Task: estimate the PBE result for a slab model of the (0001) surface of K (about 8 Å thick, with Rb for the outermost K).
Answer: WF 2.3 eV

Q: What does PBEsol give for the neutral point defect Va_Zn (site 1 of 2) in Ge2N6SiZn3 in C2/m (36-atom cell, from the pure elements)?
A: The energy of formation is 2.1 eV.

Q: What does MACE-MPA-0 (machine-learned potential) give for In4Ga2AsP5 in Cm?
A: The V/N is 25 Å³/atom.

Experimentally, LiPb (Pm-3m) has a volume of 21.84 Å³/atom (diffraction).
Task: estimate the PBE result for beta-LiPb in Pm-3m.
Answer: V/N 23 Å³/atom